Computed values

Formula  Symmetry  Case  observed  Theory  Result
Co3La2  Cmce  under uniaxial strain of +1% in the [100] direction  unstrained Co3La2 (Cmce): ordered moment = 0.35 μB (powder, for Co, neutron diffraction)  r²SCAN  N(E) within ~0.2 eV of EF 0.870 states/eV per atom; spin polarisation in the vicinity of the Fermi level -24.54 %; largest atomic spin magnetic moment 1.610 μ_B
IrAu2CdZn4  R-3m  -  -  GGA-PBEsol  N(E) within ~0.2 eV of EF 0.225 states/eV per atom